Calculated properties

Crystal & Symmetry & Case & measured & Method & Remark & Volume [Å³/atom] \\
\hline
Cd3Hg2Zn2Te7 & R3m, no. 160 & under biaxial strain of +0.75% in the (0001) plane & - & Stillinger-Weber (force field) & - & 32.4 \\
hexagonal K3Sb & - & pressurized to 1 GPa & K3Sb (P63/mmc) at ambient pressure: volume 42.02 Å³/atom (diffraction) & vdW-DF2 & - & 41.5 \\
HfSnSe4 & P-4m2, no. 115 & pressurized to 2 GPa & - & PET-OMat-S (machine-learned potential) & - & 24.8 \\
H2SeO3 & P1, no. 1 & - & - & PBEsol+D3(BJ) & - & 9.9 \\
SrBaTi2O6 & P4/mmm & -1% biaxial strain in the (001) plane & - & r2SCAN+D3(BJ) & - & 12.1 \\
Cs2NaSbCl6 & P4/mmm, no. 123 & ordered, space group P4/mmm, 67% unlike pairs & - & PBEsol & - & 31.0 \\
HfTe2 & P-3m1, no. 164 & - & - & LDA & - & 27.5 \\
KNa3Ga6 & I4mm & at 1.5 GPa & - & r2SCAN & - & 23.2 \\
Ba & Im-3m, no. 229 & - & volume 62.50 Å³/atom (5 K, diffraction) & r2SCAN & - & 65.4 \\
ScYO3 & R3c, no. 161 & - & - & PBEsol & - & 12.6 \\
Sc5In2N7 & I4/mmm, no. 139 & pressurized to 9 GPa & - & PBEsol & - & 11.2 \\
zinc-blende NiO & F-43m & - & NiO (Fm-3m): volume 9.11 Å³/atom (diffraction) & PBEsol & - & 10.6 \\
bcc Ta & - & pressurized to 4.5 GPa & Ta (Im-3m) at ambient pressure: volume 18.01 Å³/atom (diffraction) & SCAN & - & 17.2 \\
VSeO4 & P21/c, no. 14 & spin-unpolarized & - & r2SCAN & - & 12.7 \\
BaPb & Cmcm, no. 63 & - & - & PBEsol & - & 40.3 \\
Cu2InGaO4 & P-3m1, no. 164 & - & - & PBEsol & - & 12.2 \\
CoNi3Si4 & Pm, no. 6 & under uniaxial strain of +2% in the [010] direction & - & GFN1-xTB (tight binding) & doubtful: it relaxed to a cell whose proportions differ from the given one's by over 8% & 13.4 \\
ZrAg & R-3m & - & ZrAg (P4/nmm): volume 19.85 Å³/atom (diffraction) & PET-MAD-S 1.6 (machine-learned potential) & - & 20.4 \\
SnSe2 & I-42d & - & SnSe2 (P-3m1): volume 25.74 Å³/atom (diffraction) & SevenNet-l3i5+D3(BJ) (machine-learned potential) & - & 30.8 \\
orthorhombic perovskite SrSnO3 & Pnma, no. 62 & - & volume 13.13 Å³/atom (diffraction) & MACE-MPA-0+D3(BJ) (machine-learned potential) & - & 13.4 \\
WC-type NbN & - & under biaxial strain of +1.5% in the (0001) plane & unstrained NbN (P-6m2): volume 10.44 Å³/atom (diffraction) & rev-vdW-DF2 & - & 11.1 \\
L12 FeNi3 & Pm-3m & -1% biaxial strain in the (001) plane & unstrained FeNi3 (Pm-3m): volume 11.14 Å³/atom (diffraction) & CHGNet 0.3.0 (machine-learned potential) & - & 10.9 \\
MnFeCo3Pt3 & P4mm, no. 99 & - & - & PBEsol & - & 12.6 \\
HgC2Se2 & Pc, no. 7 & - & - & PET-OMAD-S (machine-learned potential) & - & 26.9 \\
InCuO & Pma2, no. 28 & pressurized to 2 GPa & - & SevenNet-0 (machine-learned potential) & - & 15.7 \\
SiO2 & Ima2, no. 46 & - & SiO2 (P3221): volume 12.57 Å³/atom (diffraction) & MACE-MPA-0 (machine-learned potential) & - & 18.6 \\
PbSn3O8 & Cmmm & - & - & SevenNet-0 (machine-learned potential) & - & 13.1 \\
Ga2O3 & R-3 & - & Ga2O3 (C2/m): volume 10.44 Å³/atom (273 K, diffraction) & PBE & - & 10.7 \\
ordered AlP0.875As0.125 & Cm, no. 8 & under biaxial strain of +2% in the (010) plane & - & GFN1-xTB (tight binding) & - & 23.4 \\
2H-BaCoO3 & P63/mmc, no. 194 & - & BaCoO3 (P-6m2): volume 13.11 Å³/atom (diffraction) & PET-OMat-S (machine-learned potential) & - & 13.6 \\
V2S5 & I4/mmm & - & - & PET-OMat-S (machine-learned potential) & - & 29.6 \\
Si3C2 & Imm2, no. 44 & pressurized to 10 GPa & - & GFN1-xTB (tight binding) & - & 11.9 \\